{"formula": "Zr2CTe", "sg": "R-3m", "xc": "GGA-PBEsol", "bulk modulus [GPa]": 143}
{"formula": "Ga13O2N11", "sg": "I-4m2, no. 119", "xc": "GGA-PBEsol", "bulk modulus [GPa]": 168}
{"formula": "Zr3Nb2Ir3 intermetallic", "sg": "P6_3/mcm, no. 193", "xc": "r²SCAN", "bulk modulus [GPa]": 193}
{"formula": "NaPt3P (sodium platinum phosphide)", "sg": "P4/nmm, no. 129", "xc": "GGA-PBEsol", "bulk modulus [GPa]": 156}
{"formula": "NiPtO3", "sg": "R3c", "xc": "r²SCAN", "bulk modulus [GPa]": 226}
{"formula": "AlIr2O6 (aluminum iridium oxide)", "sg": "Pbcn, no. 60", "xc": "r²SCAN", "bulk modulus [GPa]": 243}
{"formula": "CuSi2P3", "sg": "P31", "xc": "r²SCAN+rVV10", "bulk modulus [GPa]": 108}
{"formula": "Cs3Bi2NbV2O12", "sg": "C2/c, no. 15", "xc": "r²SCAN", "bulk modulus [GPa]": 34}
{"formula": "BiCoTeO6", "sg": "P-31c, no. 163", "xc": "r²SCAN+U", "bulk modulus [GPa]": 160}
{"formula": "ordered CdIn0.5Al0.5SbTe", "sg": "C2, no. 5", "xc": "r²SCAN+rVV10", "bulk modulus [GPa]": 45}
{"formula": "zircon-type ScVO4", "xc": "r²SCAN", "bulk modulus [GPa]": 165, "experimental value": "bulk modulus 178 GPa (zircon, 300 K, high-pressure powder XRD)"}
{"formula": "Ba2Fe2GeO7", "sg": "P2_1, no. 4", "xc": "r²SCAN+U", "bulk modulus [GPa]": 83}